## Hf2TaSi3C6 (P3m1, No. 156)
PET-MAD-S 1.6 (machine-learned potential) results
volume per atom: 12.8 Å³/atom

## Ge9Sn2Si (Cm, No. 8), +1.5% axial strain in the [001] direction
LDA results
volume per atom: 23.9 Å³/atom

## CaGe2 (P-3m1, No. 164)
PBEsol results
volume per atom: 22.5 Å³/atom

## omega-phase Ti
PW91 results
volume per atom: 17.0 Å³/atom
lab value: Ti (P63/mmc): volume 17.64 Å³/atom (diffraction)

## B1 CaS, ε_biax = +0.75% in the (001) plane
PET-MAD-S 1.6 (machine-learned potential) results
volume per atom: 23.5 Å³/atom
lab value: unstrained CaS (Fm-3m): volume 23.03 Å³/atom (diffraction)

## Ru2Mg3 (P4132, No. 213), ε_biax = -1% in the (001) plane
PET-OMAD-S (machine-learned potential) results
volume per atom: 16.2 Å³/atom
lab value: unstrained Ru2Mg3 (P4132): volume 16.68 Å³/atom (293 K, diffraction)

## SnSSe (C2/m, No. 12), -1% axial strain in the [010] direction
PET-OMAD-S+D3(BJ) (machine-learned potential) results
volume per atom: 22.4 Å³/atom

## GeSb2Te4 (I-4m2, No. 119)
LDA results
volume per atom: 30.6 Å³/atom

## TiS2 (P-3m1, No. 164)
r²SCAN+rVV10 results
volume per atom: 19.2 Å³/atom
lab value: volume 19.14 Å³/atom (diffraction)

## ordered Ge0.4375Si0.5625 (Pm, No. 6), ε_biax = -2.4% in the (010) plane
PET-OMat-S (machine-learned potential) results
volume per atom: 21.0 Å³/atom

## La3YO6 (Pm)
BLYP results
volume per atom: 16.8 Å³/atom

## GeSiCSn (P3m1), -2.4% uniaxial strain along [11-20]
PBE results
volume per atom: 18.7 Å³/atom

## Ni2BaAs2 (C2/m, No. 12), ε_biax = +2% in the (001) plane
PBE results
volume per atom: 21.0 Å³/atom

## ilmenite-type SnMnO3
PBEsol results
volume per atom: 11.9 Å³/atom
lab value: volume 12.02 Å³/atom (diffraction)

## ordered Sr0.5Ba0.5ZrO3 (P4/mmm, No. 123), -0.75% axial strain in the [100] direction
PET-OMAD-S+D3(BJ) (machine-learned potential) results
volume per atom: 14.0 Å³/atom

## Cd4S2SeTe (P3m1)
PET-OMat-S (machine-learned potential) results
volume per atom: 29.5 Å³/atom

## rock-salt GaP (Fm-3m)
PBE+D4 results
volume per atom: 16.6 Å³/atom
lab value: GaP (F-43m): volume 20.24 Å³/atom (diffraction)

## cubic antiperovskite Ba3NSb
LDA results
volume per atom: 31.5 Å³/atom

## VHf3O8 (C2/m, No. 12)
CHGNet 0.3.0 (machine-learned potential) results
volume per atom: 12.1 Å³/atom

## h-WO3 (P6/mmm, No. 191)
PET-OMat-S (machine-learned potential) results
volume per atom: 15.7 Å³/atom
lab value: volume 14.99 Å³/atom (diffraction)

## Al3NPSb (Cm), +1.5% uniaxial strain along [100]
r2SCAN results
volume per atom: 18.7 Å³/atom

## WNbSi2 (Pmmm, No. 47), under 3 GPa
revPBE results
volume per atom: 15.2 Å³/atom

## spinel In2CdO4 (Fd-3m, No. 227), ε_biax = -2% in the (110) plane
RPBE results
volume per atom: 14.8 Å³/atom
lab value: unstrained In2CdO4 (Fd-3m): volume 13.75 Å³/atom (diffraction)

## BaPbN2C2S2Cl2 (Pm)
PBEsol results
volume per atom: 21.4 Å³/atom

## KCd4P3 (R-3m)
r2SCAN results
volume per atom: 24.5 Å³/atom
lab value: volume 24.20 Å³/atom (200 K, diffraction)

## Mg2Ag2CO (R3m, No. 160)
PBEsol results
volume per atom: 14.9 Å³/atom

## Pb2Ca (P63/mmc, No. 194), ε_biax = -1% in the (0001) plane
PBEsol results
volume per atom: 30.5 Å³/atom

## CuNi3 (Pm-3m)
PBE results
volume per atom: 11.1 Å³/atom

## TiNiSi-type NiMnSi
MACE-MPA-0 (machine-learned potential) results
volume per atom: 12.0 Å³/atom

## Cu4BN2Cl (P4/mmm, No. 123)
PET-OMat-S (machine-learned potential) results
volume per atom: 12.3 Å³/atom

## ordered Na0.5Li0.5BCl4 (Amm2, No. 38)
PBEsol results
volume per atom: 23.1 Å³/atom

## Ge7C (P3m1, No. 156)
PBE results
volume per atom: 21.1 Å³/atom